First-principles data

| Crystal | Space group | System | Theory | Remark | Average volume per atom [Å³/atom] | lab value |
|---|---|---|---|---|---|---|
| CoNiCu | I4mm | - | PBE | - | 11.2 | - |
| BaSrHf2O6 | Cmmm | - | PBE | - | 14.5 | - |
| Na2AlBC2 | P-6m2 | at 2 GPa | PBEsol | - | 12.2 | - |
| In2GaAlSbAs3 | Cm | -1.5% uniaxial strain along [100] | PET-OMat-S (machine-learned potential) | - | 28.0 | - |
| C40 VSi2 | P6422 | - | PBEsol | - | 12.5 | volume 12.82 Å³/atom (diffraction) |
| Mg2CdZnO4 | P4/mmm | +1% biaxial strain in the (110) plane | PBE | - | 11.3 | - |
| Y6PbSn | P4/mmm | - | SevenNet-l3i5 (machine-learned potential) | - | 28.8 | - |
| SrHfCu2Sb4 | P4mm | at 4 GPa | PW91 | - | 22.3 | - |
| B19 TiPt | - | - | MACE-MPA-0 (machine-learned potential) | - | 15.6 | TiPt (Pm-3m): volume 16.26 Å³/atom (diffraction) |
| Pt | Fm-3m | at 16 GPa | PET-OMAD-S (machine-learned potential) | - | 14.2 | Pt (Fm-3m) at ambient pressure: volume 15.08 Å³/atom (diffraction) |
| CuBiTe2 | R3m | - | AM05 | - | 32.8 | - |
| Fe5Co4Ni | Cmmm | +1.6% biaxial strain in the (001) plane | PET-OMat-S (machine-learned potential) | - | 11.5 | - |
| MgV2O6 | C2/m | +0.8% uniaxial strain along [100] | PET-MAD-S 1.6 (machine-learned potential) | - | 13.3 | unstrained MgV2O6 (C2/m): volume 11.28 Å³/atom (diffraction) |
| MoCr2Si6 | C222 | - | PET-OMat-S (machine-learned potential) | - | 12.5 | - |
| P-AuBr | - | +2% uniaxial strain along [100] | PBE+D3(BJ) | - | 27.4 | unstrained AuBr (P42/ncm): volume 28.02 Å³/atom (diffraction) |
| In3SbBi2 | Pmm2 | - | PBEsol | - | 28.7 | - |
| HfZr2TaSi4 | Pmmm | at 4.5 GPa | PBEsol | - | 16.3 | - |
| GeTi3Se8 | P-4m2 | at 1 GPa | LDA | - | 20.2 | - |
| In3GaSe4 | I-42m | +1% biaxial strain in the (001) plane | r²SCAN | - | 27.7 | - |
| CoCuIn3 | P3m1 | - | PET-OMat-S (machine-learned potential) | - | 18.7 | - |
| delta′-Ti2N | I41/amd | +0.75% biaxial strain in the (001) plane | GFN1-xTB (tight binding) | - | 12.3 | unstrained Ti2N (I41/amd): volume 12.58 Å³/atom (diffraction) |
| FeSi-type RuSi | - | - | RPBE | - | 13.4 | - |
| Ga3AlO6 | R3 | +3% biaxial strain in the (0001) plane | GFN1-xTB (tight binding) | - | 10.7 | - |
| RuFeTe2Se2 | P2/m | - | r²SCAN | doubtful | 19.9 | - |
| Sr2SnTiO6 | P4/mmm | - | r²SCAN | - | 12.7 | - |
| PtNiGe2 | Pmn21 | -1% biaxial strain in the (001) plane | PET-OMat-S (machine-learned potential) | - | 15.4 | - |
| Fe3Co4Ni | Amm2 | - | PBEsol | - | 10.7 | - |
| InAlP2 | P3m1 | P3m1 order with 17% unlike pairs | PET-MAD-S 1.6 (machine-learned potential) | - | 23.1 | - |
| NaMgBO3 | C2/c | - | MACE-MPA-0 (machine-learned potential) | - | 10.4 | volume 10.02 Å³/atom (295 K, diffraction) |
| Hg4SeTe3 | P-43m | -3.6% uniaxial strain along [111] | r²SCAN | - | 33.5 | - |
| spinel CdIn2O4 | Fd-3m | - | SevenNet-0 (machine-learned potential) | - | 14.5 | volume 13.75 Å³/atom (diffraction) |
| V3Mo2N5 | R-3m | - | PET-OMat-S (machine-learned potential) | - | 9.3 | - |